First-principles data

DFT (PBE) predicts that hexagonal InAlS₃ in P6₃/mmc has a polycrystalline shear modulus in the Voigt-Reuss-Hill approximation of 32.00 GPa, an isotropic Young's modulus in the Voigt–Reuss–Hill (VRH) scheme of 84.43 GPa, an elastic modulus C11 of 114.1 GPa, an elastic modulus C12 of 74.82 GPa and an elastic modulus C13 of 43.75 GPa. MACE-MPA-0 (machine-learned potential) gives InAlO3 in R32 a polycrystalline shear modulus in the Voigt-Reuss-Hill approximation of 86.36 GPa, an isotropic Young's modulus in the Voigt–Reuss–Hill (VRH) scheme of 224.4 GPa, an elastic modulus C11 of 331.6 GPa, an elastic modulus C12 of 156.4 GPa, an elastic modulus C13 of 109.3 GPa and an elastic modulus C33 of 277.4 GPa. rev-vdW-DF2 predicts that orthorhombic Pb₄SSe₃ in Pmm2 has a polycrystalline shear modulus in the Voigt-Reuss-Hill approximation of 27.82 GPa, an isotropic Young's modulus in the Voigt–Reuss–Hill (VRH) scheme of 70.21 GPa and an isotropic Poisson ratio (VRH) of 0.262. PET-OMat-S (machine-learned potential) gives orthorhombic Cr₃CN₂ in Immm a polycrystalline shear modulus in the Voigt-Reuss-Hill approximation of 102.7 GPa and an isotropic Young's modulus in the Voigt–Reuss–Hill (VRH) scheme of 257.7 GPa. In experiments on Fe (Fm-3m), the Young's modulus is 120 GPa (austenite (fcc), 1185 K, dynamic technique), the C11 is 154 GPa (γ (fcc), single crystal, 1428 K, adiabatic, approximate), the C12 is 122 GPa (γ (fcc), single crystal, 1428 K, adiabatic, approximate) and the C44 is 77 GPa (γ (fcc), single crystal, 1428 K, adiabatic, approximate). In experiments on Fe (bcc, Im-3m), the shear modulus is 81.6 GPa. In experiments on Fe (α), the Poisson's ratio is 0.29 (298 K, isotropic solid). SevenNet-l3i5 (machine-learned potential) gives fcc elemental iron (remark: not the ground state) a polycrystalline shear modulus in the Voigt-Reuss-Hill approximation of 68.84 GPa, an isotropic Young's modulus in the Voigt–Reuss–Hill (VRH) scheme of 174.0 GPa, an elastic modulus C11 of 139.5 GPa, an elastic modulus C12 of 114.6 GPa, an elastic modulus C44 of 174.3 GPa and an isotropic Poisson ratio (VRH) of 0.264. rigid-ion Morse (force field) predicts that rhombohedral Mn₂TiSnO₆ in R3 has a polycrystalline shear modulus in the Voigt-Reuss-Hill approximation of 92.38 GPa, an isotropic Young's modulus in the Voigt–Reuss–Hill (VRH) scheme of 235.2 GPa, an elastic modulus C11 of 305.1 GPa, an elastic modulus C12 of 112.7 GPa, an elastic modulus C13 of 113.2 GPa and an elastic modulus C33 of 268.9 GPa. PET-OMat-S (machine-learned potential) predicts that trigonal TaNbCN in P3m1 has a polycrystalline shear modulus in the Voigt-Reuss-Hill approximation of 181.0 GPa, an isotropic Young's modulus in the Voigt–Reuss–Hill (VRH) scheme of 452.4 GPa, an elastic modulus C11 of 533.6 GPa, an elastic modulus C12 of 171.0 GPa, an elastic modulus C13 of 151.2 GPa and an elastic modulus C33 of 713.2 GPa. DFT (PBE) gives rhombohedral GaAlAsSb in R3m a polycrystalline shear modulus in the Voigt-Reuss-Hill approximation of 32.10 GPa, an isotropic Young's modulus in the Voigt–Reuss–Hill (VRH) scheme of 79.91 GPa, an elastic modulus C11 of 97.71 GPa, an elastic modulus C12 of 31.01 GPa, an elastic modulus C13 of 25.88 GPa and an elastic modulus C33 of 108.3 GPa. MACE-MPA-0 (machine-learned potential) gives cubic dicesium tin hexaiodide in Fm3̄m a polycrystalline shear modulus in the Voigt-Reuss-Hill approximation of 3.33 GPa, an isotropic Young's modulus in the Voigt–Reuss–Hill (VRH) scheme of 8.91 GPa, an elastic modulus C11 of 11.93 GPa, an elastic modulus C12 of 7.71 GPa, an elastic modulus C44 of 4.53 GPa and an isotropic Poisson ratio (VRH) of 0.337. DFT (PBEsol) predicts that tetragonal thallium gallium selenide in I4/mcm has a polycrystalline shear modulus in the Voigt-Reuss-Hill approximation of 16.35 GPa, an isotropic Young's modulus in the Voigt–Reuss–Hill (VRH) scheme of 42.09 GPa, an elastic modulus C11 of 49.57 GPa, an elastic modulus C12 of 20.83 GPa and an elastic modulus C13 of 18.23 GPa. Measurements on SnS (Pnma) find a shear modulus of 23.1 GPa (at room temperature, from the speeds of sound, on a sintered polycrystal), a Young's modulus of 39.6 GPa (ultrasonic pulse echo) and a Poisson's ratio of 0.251 (polycrystal, 97% dense, ultrasonic longitudinal and transverse speeds). DFT (r2SCAN) predicts that rock-salt SnS in Fm-3m has a polycrystalline shear modulus in the Voigt-Reuss-Hill approximation of 33.41 GPa, an isotropic Young's modulus in the Voigt–Reuss–Hill (VRH) scheme of 84.39 GPa, an elastic modulus C11 of 144.9 GPa, an elastic modulus C12 of 16.54 GPa, an elastic modulus C44 of 20.90 GPa and an isotropic Poisson ratio (VRH) of 0.263. DFT (PBE) predicts that orthorhombic TaNb₃N₄ in Pmm2 has a polycrystalline shear modulus in the Voigt-Reuss-Hill approximation of 237.1 GPa, an isotropic Young's modulus in the Voigt–Reuss–Hill (VRH) scheme of 569.8 GPa, an isotropic Poisson ratio (VRH) of 0.202, a polycrystalline longitudinal elastic wave velocity vl of 8.057 km/s and a transverse sound velocity vt of the polycrystalline aggregate of 4.924 km/s.